Crystal, Space group, System, Functional, Remark, Result, measured
Mg1 O2 Zn1, Pmn21, -, GGA-PBE, -, formation energy from the elements -2.02 eV per atom, -
Cd2 N4 Si1 Sn1, Pc, [010]–[001] shear strain: +1.5%, GGA-PBE, -, electron band mass 0.13 m0, -
Al1 Cu1 Hf1 Zr1, F-43m, -, PET-OMat-S (machine-learned potential), without LO-TO splitting, ω_max(Γ) 239 cm-1, -
Re1 Te4 Ti1, P-6m2, at a pressure of 0.5 GPa, GGA-PBEsol, -, net spin moment 0.03 μB per atom, -
Mo1 O12 W3, P4, "biaxial ε∥ = -3.6%, (100) plane", GGA-PBEsol, -, calculated Eg 0.75 eV, -
anatase TiO2, -, "biaxial ε∥ = +1.5%, (001) plane", GW (G0W0@PBEsol), -, calculated Eg 3.51 eV, "unstrained TiO2 (anatase, I41/amd): band gap = 3.2 eV (bulk value)"
La2 O5 Ti1, Pnma, -, GGA-PBEsol, -, calculated minimum direct energy gap 3.563 eV, -
Ge1 Pd2 Sn1, Pmn21, "-3% [100] uniaxial strain, lateral dimensions fixed", LDA, -, calculated Eg 0.00 eV, -
Cu5 Ni1, P4/mmm, [100] axis strained uniaxially by +0.5%, MEAM (force field), -, strain energy 0.141 meV/atom; uniaxial stress σ (positive in tension) 0.768 GPa, -
Cd3 Mg2 S1 Te4, Cm, -, LDA, -, electron band mass 0.10 m0, -
CsCl-type KI, -, -, HSE06@PBE, -, calculated minimum direct energy gap 4.520 eV, KI (Fm-3m): band gap = 6.17 eV
YLuSi2O7, C2, -, GGA-PBEsol, -, aggregate shear-wave velocity VS 3.491 km/s; Debye temperature ΘD from the average sound velocity 497.9 K, -
Co2 Cu1 Ni1, R3m, "biaxial ε∥ = +1.6%, (10-10) plane", GGA-PBEsol, -, cell volume per atom 10.8 Å³ per atom, -
Hf1 O4 Sn1, Cmmm, "biaxial ε∥ = -0.8%, (010) plane", HSE06@PBE, -, calculated Eg 4.34 eV, -
Mg3 S5 Se1 Zn3, P3m1, [11-20] axis strained uniaxially by -0.75%, r²SCAN, -, mean transverse normal strain 0.229 %, -
Nb2 O8 Ta1 V1, Cmm2, -, LAK, doubtful: it includes the strain energy of another functional's geometry, formation energy from the elements -2.89 eV per atom, -
Ge2 Si2 Ta1 Ti1, F222, -, r2SCAN+rVV10, -, electronic density of states near the Fermi level (within about 0.2 eV) 0.274 states/eV per atom, -
V3GeN, Cmcm, at 7.5 GPa, r²SCAN, -, length of lattice vector a 2.994 Å; lattice constant b 9.854 Å; c-axis length 7.682 Å; mass per unit volume 7.017 g/cm3; nearest-neighbor distance averaged over all atoms 2.081 Å; shortest Ge–neighbor distance in the first coordination shell 2.513 Å, -
Br1 N1 Sb4, P3m1, -, rev-vdW-DF2, -, cell volume per atom 25.1 Å³ per atom, -
O5 Ta2, Cmmm, -, LDA, -, cell volume per atom 13.6 Å³ per atom, O5 Ta2 (Pmmm): volume = 12.73 Å³/atom (diffraction)
Fe1 Se1, -, 2D sheet, LDA, doubtful, lowest zone-centre optic mode frequency (negative when imaginary) 140.8 cm-1, -
Cu3Cd3P4, P-43m, on the lattice of Cu3Zn3P4, TPSS, -, calculated Eg 0.00 eV, -
Ba1 O9 Sr2 Ti3, P-3m1, "biaxial ε∥ = +1%, (0001) plane", rigid-ion Morse (force field), -, strain energy 2.837 meV/atom; average in-plane stress (tensile positive) 3.623 GPa, -
Ba1 Fe4 Se6 Sr1, Amm2, moments aligned ferromagnetically, GGA-PBEsol, -, net spin moment 0.92 μB per atom, -
Ta1 W7, C2/m, "biaxial ε∥ = -0.75%, (001) plane", BLYP, -, electronic density of states near the Fermi level (within about 0.2 eV) 0.419 states/eV per atom, -
Pd1 Pt1 Si2, Cc, "under biaxial strain of +3% in the (010) plane, other dimensions fixed", MACE-MPA-0 (machine-learned potential), -, strain energy 26.16 meV/atom; average in-plane stress (tensile positive) 8.608 GPa, -
Ga1 In2 N4 Sc1, Cm, "biaxial ε∥ = -1%, (001) plane", LDA, -, cell volume per atom 13.7 Å³ per atom, -
Sc2 Sn1 Te4, I-4m2, at a pressure of 4 GPa, GGA-PBE, -, cell volume per atom 29.1 Å³ per atom, -
Ag1 Au1 Zn6, R-3m, -, PET-OMAD-S (machine-learned potential), without LO-TO splitting, ω_max(Γ) 176 cm-1, -
Li2PdH4, I4/mmm, -, PET-OMAD-S (machine-learned potential), without LO-TO splitting, ω_max(Γ) 1898 cm-1, -
tetragonal Sr2MgWO6, -, -, r²SCAN, doubtful, orientationally averaged effective hole mass (harmonic average) 1.869 m0, -
Co1 Ga1 Hf1, P-62m, "biaxial ε∥ = -3%, (10-10) plane", SevenNet-l3i5 (machine-learned potential), -, strain energy 10.80 meV/atom; average in-plane stress (tensile positive) -4.147 GPa, -